First-principles data

hybrid DFT (HSE06) predicts that Zn3Mg4O7 (P63) has a calculated minimum direct energy gap of 4.00 eV.

hybrid DFT (HSE06) predicts that CuMgO2 (Cmme) has a calculated minimum direct energy gap of 3.10 eV, a density of 5.25 g/cc and an energy relative to the most stable decomposition products of 37 meV per atom.

hybrid DFT (HSE06) gives K2CdO2 (Pbcn) a calculated minimum direct energy gap of 2.85 eV and a calculated band gap including spin-orbit coupling of 2.79 eV.

hybrid DFT (HSE06) predicts that La2O3 (C2/m) has a calculated minimum direct energy gap of 4.43 eV. In the lab, La2O3 (C-form, Ia-3) shows an optical gap of 5.6 eV (film, onset of strong absorption, UV absorption edge).

DFT (r2SCAN) gives Chevrel-phase Mo6ThS8 a calculated minimum direct energy gap of 1.19 eV.

hybrid DFT (HSE06) gives ZrGa2La2SrN6 (Cc) a calculated minimum direct energy gap of 3.00 eV and a calculated band gap including spin-orbit coupling of 2.99 eV.

hybrid DFT (HSE06) predicts that perovskite RhScO3 has a calculated minimum direct energy gap of 2.88 eV and a calculated band gap including spin-orbit coupling of 2.87 eV.

hybrid DFT (HSE06) predicts that RbCsP2S6 (Pmmn) has a calculated minimum direct energy gap of 2.93 eV and a calculated band gap including spin-orbit coupling of 2.92 eV.

hybrid DFT (HSE06) gives Ga2Mg3Te4O18 (P321) a calculated minimum direct energy gap of 3.24 eV and a calculated band gap including spin-orbit coupling of 3.19 eV.

hybrid DFT (HSE06) gives PbBa2O3 (P213) a calculated minimum direct energy gap of 3.91 eV.

DFT (r2SCAN) predicts that IrSi5P3 (P1) has a calculated minimum direct energy gap of 1.27 eV.

hybrid DFT (HSE06) predicts that GaCd2CuS4 (P2) has a calculated minimum direct energy gap of 1.32 eV and a calculated band gap including spin-orbit coupling of 1.32 eV.

hybrid DFT (HSE06) predicts that AlTm3O6 (Cmc21) (remark: 4f levels left out) has a calculated minimum direct energy gap of 6.15 eV and a calculated band gap including spin-orbit coupling of 6.01 eV.

hybrid DFT (HSE06) predicts that HfBaF6 (R-3) has a calculated minimum direct energy gap of 9.74 eV.

hybrid DFT (HSE06) predicts that Ba2PCl (R-3m) has a calculated minimum direct energy gap of 1.83 eV and a calculated band gap including spin-orbit coupling of 1.81 eV.

DFT (r2SCAN) predicts that Ti2Rb2O5 (P4/nmm) has a calculated minimum direct energy gap of 3.34 eV.

r2SCANh predicts that ZnCu2SiSe2S2 (P-4c2) has a calculated minimum direct energy gap of 1.87 eV, a calculated band gap including spin-orbit coupling of 1.84 eV, a density of 4.72 g/cc and an energy relative to the most stable decomposition products of 14 meV per atom.

hybrid DFT (HSE06) gives WTe4O5F20 (P-1) a calculated minimum direct energy gap of 5.32 eV and a calculated band gap including spin-orbit coupling of 5.29 eV.

hybrid DFT (HSE06) predicts that RuSc6NaI12 (R3) has a calculated minimum direct energy gap of 1.19 eV.

hybrid DFT (HSE06) predicts that Ag3AsS4 (Pmn21) has a calculated minimum direct energy gap of 1.57 eV.

hybrid DFT (HSE06) predicts that H2TeO4 (P21/c) has a calculated minimum direct energy gap of 3.70 eV.

HSEsol predicts that Mo3Na3Sb2As (P21/m) has a calculated minimum direct energy gap of 0.41 eV, a density of 5.59 g/cc and an energy relative to the most stable decomposition products of 41 meV per atom.

hybrid DFT (HSE06) gives Ga4Mg5Li2Te12 (Pc) a calculated minimum direct energy gap of 2.47 eV and a calculated band gap including spin-orbit coupling of 2.13 eV.

hybrid DFT (HSE06) gives Al2GaN3 (Cmc21) a calculated minimum direct energy gap of 4.78 eV. When Al2GaN3 (alloy, P63mc) is measured, the band gap is 4.87 eV (film, optical transmittance and reflectance).